{"compound": "PdNi4Cu4In3", "space_group": "P3m1, No. 156", "system": "at 3 GPa", "method": "r²SCAN", "cell parameter a [Å]": 4.199, "unit-cell parameter c [Å]": 10.45, "volumetric mass density [g/cm^3]": 9.779, "average nearest-neighbor distance ⟨d_NN⟩ [Å]": 2.519, "min. In–1NN distance [Å]": 2.469, "longest In bond length in the first coordination shell [Å]": 3.085}
{"compound": "MoPd8", "space_group": "I4/mmm, No. 139", "method": "r²SCAN", "cell parameter a [Å]": 8.263, "unit-cell parameter c [Å]": 3.919, "volumetric mass density [g/cm^3]": 11.76, "average nearest-neighbor distance ⟨d_NN⟩ [Å]": 2.697, "min. Mo–1NN distance [Å]": 2.711, "longest Mo bond length in the first coordination shell [Å]": 2.726}
{"compound": "Xe", "space_group": "Im-3m, No. 229", "method": "HSE06+D3", "cell parameter a [Å]": 5.267, "volumetric mass density [g/cm^3]": 2.984, "average nearest-neighbor distance ⟨d_NN⟩ [Å]": 4.561, "min. Xe–1NN distance [Å]": 4.561, "longest Xe bond length in the first coordination shell [Å]": 4.561, "measured": "Xe (fcc, Fm-3m): density = 3.78 g/cm³ (4 K)"}
{"compound": "TiZrCN", "space_group": "P4mm, No. 99", "method": "r²SCAN", "cell parameter a [Å]": 3.180, "unit-cell parameter c [Å]": 8.975, "volumetric mass density [g/cm^3]": 6.041, "average nearest-neighbor distance ⟨d_NN⟩ [Å]": 2.154}
{"compound": "TaTiRu2", "space_group": "Pmma, No. 51", "system": "+0.5% biaxial strain in the (010) plane", "method": "r²SCAN", "cell parameter a [Å]": 4.440, "unit-cell edge length b [Å]": 4.392, "unit-cell parameter c [Å]": 6.351, "volumetric mass density [g/cm^3]": 11.55, "average nearest-neighbor distance ⟨d_NN⟩ [Å]": 2.583, "min. Ta–1NN distance [Å]": 2.592}
{"compound": "K2NiF4-type La2NiO4", "system": "+3% uniaxial strain along [001]", "method": "r²SCAN", "remark": "not the ground state", "cell parameter a [Å]": 3.848, "unit-cell parameter c [Å]": 12.86, "volumetric mass density [g/cm^3]": 6.985, "average nearest-neighbor distance ⟨d_NN⟩ [Å]": 2.160, "min. Ni–1NN distance [Å]": 1.924, "longest Ni bond length in the first coordination shell [Å]": 1.924, "measured": "unstrained La2NiO4 (Fmmm): density = 7.02 g/cm³ (powder, 298 K, from literature cell parameters, X-ray density); unstrained La2NiO4 (K2MgF4 type, I4/mmm): a = 3.855, c = 12.652 Å"}
{"compound": "MgZn5S6", "space_group": "C222, No. 21", "system": "-1% uniaxial strain along [001]", "method": "r²SCAN", "cell parameter a [Å]": 5.452, "unit-cell edge length b [Å]": 16.37, "unit-cell parameter c [Å]": 5.374, "volumetric mass density [g/cm^3]": 3.764, "average nearest-neighbor distance ⟨d_NN⟩ [Å]": 2.342, "min. Mg–1NN distance [Å]": 2.419}
{"compound": "Hf4Pt2In5", "space_group": "P2/m", "system": "-0.75% biaxial strain in the (001) plane", "method": "r²SCAN", "cell parameter a [Å]": 7.500, "unit-cell edge length b [Å]": 3.280, "unit-cell parameter c [Å]": 9.333, "volumetric mass density [g/cm^3]": 12.17, "average nearest-neighbor distance ⟨d_NN⟩ [Å]": 2.804, "min. In–1NN distance [Å]": 2.848}
{"compound": "Cd3STe2", "space_group": "Imm2, No. 44", "method": "r²SCAN", "cell parameter a [Å]": 4.486, "unit-cell edge length b [Å]": 13.46, "unit-cell parameter c [Å]": 6.291, "volumetric mass density [g/cm^3]": 5.458, "average nearest-neighbor distance ⟨d_NN⟩ [Å]": 2.651}
{"compound": "TaCr2B4", "space_group": "Immm, No. 71", "method": "r²SCAN", "cell parameter a [Å]": 3.006, "unit-cell edge length b [Å]": 3.093, "unit-cell parameter c [Å]": 13.12, "volumetric mass density [g/cm^3]": 8.935, "average nearest-neighbor distance ⟨d_NN⟩ [Å]": 1.974}
{"compound": "SbGaO2Se", "space_group": "P4mm, No. 99", "system": "-0.75% biaxial strain in the (001) plane", "method": "HSE06", "cell parameter a [Å]": 3.722, "unit-cell parameter c [Å]": 5.857, "volumetric mass density [g/cm^3]": 6.191, "average nearest-neighbor distance ⟨d_NN⟩ [Å]": 2.122, "min. Ga–1NN distance [Å]": 2.003, "longest Ga bond length in the first coordination shell [Å]": 2.003}
{"compound": "Ti8Fe6IrPt", "space_group": "I4/mmm, No. 139", "system": "-2% biaxial strain in the (110) plane", "method": "r²SCAN", "cell parameter a [Å]": 4.152, "unit-cell parameter c [Å]": 24.22, "volumetric mass density [g/cm^3]": 8.796, "average nearest-neighbor distance ⟨d_NN⟩ [Å]": 2.540, "min. Fe–1NN distance [Å]": 2.509, "longest Fe bond length in the first coordination shell [Å]": 2.558}
{"compound": "FeNi2Ga", "space_group": "P4/mmm, No. 123", "system": "at 7.5 GPa", "method": "PBEsol", "cell parameter a [Å]": 3.526, "unit-cell parameter c [Å]": 3.505, "volumetric mass density [g/cm^3]": 9.255, "average nearest-neighbor distance ⟨d_NN⟩ [Å]": 2.486, "min. Ga–1NN distance [Å]": 2.486, "longest Ga bond length in the first coordination shell [Å]": 2.494}
{"compound": "Ga5NAs3Sb", "space_group": "R3m, No. 160", "method": "r²SCAN", "cell parameter a [Å]": 3.930, "unit-cell parameter c [Å]": 48.43, "volumetric mass density [g/cm^3]": 5.454, "average nearest-neighbor distance ⟨d_NN⟩ [Å]": 2.327}
{"compound": "Ta2Sn3S6Se4", "space_group": "P3m1", "system": "at 0.5 GPa", "method": "r²SCAN+rVV10", "cell parameter a [Å]": 3.601, "unit-cell parameter c [Å]": 29.98, "volumetric mass density [g/cm^3]": 6.047, "average nearest-neighbor distance ⟨d_NN⟩ [Å]": 2.564, "min. Sn–1NN distance [Å]": 2.554, "longest Sn bond length in the first coordination shell [Å]": 2.652}
{"compound": "Cu3NbSeTe3", "space_group": "R3m, No. 160", "method": "PBEsol", "cell parameter a [Å]": 8.145, "unit-cell parameter c [Å]": 10.19, "volumetric mass density [g/cm^3]": 6.341, "average nearest-neighbor distance ⟨d_NN⟩ [Å]": 2.487}
{"compound": "Pb2SiC", "space_group": "R3m, No. 160", "system": "at 0.5 GPa", "method": "r²SCAN", "cell parameter a [Å]": 3.380, "unit-cell parameter c [Å]": 52.36, "volumetric mass density [g/cm^3]": 8.739, "average nearest-neighbor distance ⟨d_NN⟩ [Å]": 2.376, "min. Si–1NN distance [Å]": 1.772, "longest Si bond length in the first coordination shell [Å]": 2.007}
{"compound": "Ba3Sn2O7", "space_group": "Cmmm, No. 65", "system": "-2.4% biaxial strain in the (100) plane", "method": "HSE06", "cell parameter a [Å]": 4.178, "unit-cell edge length b [Å]": 22.30, "unit-cell parameter c [Å]": 3.975, "volumetric mass density [g/cm^3]": 6.827, "average nearest-neighbor distance ⟨d_NN⟩ [Å]": 2.230, "min. Ba–1NN distance [Å]": 2.783}
{"compound": "Pb2Cd2SnSe5", "space_group": "P-1, No. 2", "system": "at 3 GPa", "method": "r²SCAN", "cell parameter a [Å]": 7.201, "unit-cell edge length b [Å]": 8.262, "unit-cell parameter c [Å]": 9.291, "volumetric mass density [g/cm^3]": 7.591, "average nearest-neighbor distance ⟨d_NN⟩ [Å]": 2.853, "min. Sn–1NN distance [Å]": 2.882}
{"compound": "CrMnNi6", "space_group": "P4/mmm", "method": "PBEsol", "cell parameter a [Å]": 3.493, "unit-cell parameter c [Å]": 7.001, "volumetric mass density [g/cm^3]": 8.925, "average nearest-neighbor distance ⟨d_NN⟩ [Å]": 2.454}
{"compound": "ZrTaSnS6", "space_group": "Cm, No. 8", "system": "-1% biaxial strain in the (001) plane", "method": "r²SCAN+D3(BJ)", "cell parameter a [Å]": 13.14, "unit-cell edge length b [Å]": 3.522, "unit-cell parameter c [Å]": 8.672, "volumetric mass density [g/cm^3]": 4.973, "average nearest-neighbor distance ⟨d_NN⟩ [Å]": 2.493, "min. Sn–1NN distance [Å]": 2.547}
{"compound": "CuFeSb", "space_group": "P4/nmm", "method": "PBEsol", "cell parameter a [Å]": 3.849, "unit-cell parameter c [Å]": 6.202, "volumetric mass density [g/cm^3]": 8.717, "average nearest-neighbor distance ⟨d_NN⟩ [Å]": 2.594, "measured": "a = 3.912, c = 6.262 Å (polycrystal, 300 K, structure refinement)"}
{"compound": "Cu2ZnSiS2Te2", "space_group": "C2, No. 5", "method": "r²SCAN", "cell parameter a [Å]": 12.41, "unit-cell edge length b [Å]": 5.605, "unit-cell parameter c [Å]": 5.573, "volumetric mass density [g/cm^3]": 5.119, "average nearest-neighbor distance ⟨d_NN⟩ [Å]": 2.323, "interaxial angle β in the conventional cell [°]": 115.3}
{"compound": "Sc4BSb2", "space_group": "I4/mmm, No. 139", "method": "r²SCAN", "cell parameter a [Å]": 4.558, "unit-cell parameter c [Å]": 14.84, "volumetric mass density [g/cm^3]": 4.678, "average nearest-neighbor distance ⟨d_NN⟩ [Å]": 2.492}
{"compound": "Nb2SiC", "space_group": "P63/mmc, No. 194", "system": "-1% biaxial strain in the (0001) plane", "method": "r²SCAN", "cell parameter a [Å]": 3.195, "unit-cell parameter c [Å]": 12.45, "volumetric mass density [g/cm^3]": 6.815, "average nearest-neighbor distance ⟨d_NN⟩ [Å]": 2.317, "min. Si–1NN distance [Å]": 2.651, "longest Si bond length in the first coordination shell [Å]": 2.651}
{"compound": "MnIrNiAl", "space_group": "Pmmm", "method": "PBEsol", "cell parameter a [Å]": 3.204, "unit-cell edge length b [Å]": 3.954, "unit-cell parameter c [Å]": 4.023, "volumetric mass density [g/cm^3]": 10.84, "average nearest-neighbor distance ⟨d_NN⟩ [Å]": 2.544}
{"compound": "YCr2AlO6", "space_group": "R3", "system": "R3 order with 100% unlike pairs", "method": "HSE06", "cell parameter a [Å]": 5.123, "unit-cell parameter c [Å]": 13.61, "volumetric mass density [g/cm^3]": 5.086, "average nearest-neighbor distance ⟨d_NN⟩ [Å]": 1.964}
{"compound": "Ce2PdIn8", "space_group": "P4/mmm, No. 123", "system": "at 1 GPa", "method": "PBEsol", "cell parameter a [Å]": 4.632, "unit-cell parameter c [Å]": 11.97, "volumetric mass density [g/cm^3]": 8.440, "average nearest-neighbor distance ⟨d_NN⟩ [Å]": 3.007, "min. Ce–1NN distance [Å]": 3.196, "longest Ce bond length in the first coordination shell [Å]": 3.700, "measured": "Ce2PdIn8 (P4/mmm) at ambient pressure: a = 4.695, c = 12.21 Å (powder X-ray diffraction)"}
{"compound": "PbZnSe2", "space_group": "P4/mmm", "method": "r²SCAN", "cell parameter a [Å]": 4.120, "unit-cell parameter c [Å]": 5.785, "volumetric mass density [g/cm^3]": 7.279, "average nearest-neighbor distance ⟨d_NN⟩ [Å]": 2.893}
{"compound": "VIn3O6", "space_group": "R3", "system": "spins ferromagnetic", "method": "PBEsol", "cell parameter a [Å]": 5.416, "unit-cell parameter c [Å]": 14.21, "volumetric mass density [g/cm^3]": 6.783, "average nearest-neighbor distance ⟨d_NN⟩ [Å]": 2.045}
{"compound": "Mo4Te7Se", "space_group": "Cm, No. 8", "system": "-1.2% biaxial strain in the (100) plane", "method": "r²SCAN+rVV10", "cell parameter a [Å]": 29.04, "unit-cell edge length b [Å]": 3.473, "unit-cell parameter c [Å]": 6.014, "volumetric mass density [g/cm^3]": 7.587, "average nearest-neighbor distance ⟨d_NN⟩ [Å]": 2.669, "min. Te–1NN distance [Å]": 2.709}
{"compound": "SrAu5Zn", "space_group": "I-4m2, No. 119", "system": "at 10 GPa", "method": "r²SCAN", "cell parameter a [Å]": 6.995, "unit-cell parameter c [Å]": 5.210, "volumetric mass density [g/cm^3]": 14.82, "average nearest-neighbor distance ⟨d_NN⟩ [Å]": 2.744, "min. Sr–1NN distance [Å]": 3.002, "longest Sr bond length in the first coordination shell [Å]": 3.250}